First-principles data

tetragonal Ag1 Al2 Ba1 Ge1 (P4/nmm, No. 129) / r2SCAN+rVV10 / volume: 23.0 Å³/atom
rhombohedral In4 Nd1 Te5 (R-3m, No. 166) / r2SCAN+rVV10 / volume: 32.0 Å³/atom
Hf3Zr2SnSb3 (Cmcm) / r2SCAN / volume: 21.9 Å³/atom
LiBaI2Br (Cmcm) / r2SCAN / volume: 34.8 Å³/atom
tetragonal Cd1 Cs1 Li1 Se2 (I-4m2, No. 119) / r2SCAN / volume: 28.8 Å³/atom
NiAg7OF (P-3m1) / r2SCAN / volume: 15.3 Å³/atom
monoclinic Mn2 Na2 O7 Si2 (C2, No. 5) / r2SCAN / volume: 13.3 Å³/atom [experiment: Mn2 Na2 O7 Si2 (P21/c): volume 12.86 Å³/atom (diffraction)]
Ni2ZnGa2Bi (P-3m1) / PBE / volume: 17.9 Å³/atom
rhombohedral F9 Rb3 Ru2 (R3m, No. 160) / r2SCAN+rVV10 / volume: 15.8 Å³/atom
C15 TmIr₂ / PBE / volume: 17.8 Å³/atom [experiment: volume 17.42 Å³/atom (diffraction)]
Ca3Mn2O7 (Cmc21) / r2SCAN / volume: 11.0 Å³/atom [experiment: volume 11.10 Å³/atom (298 K, diffraction)]
trigonal Co3 O6 Sr1 (P-31m, No. 162) / r2SCAN / volume: 11.9 Å³/atom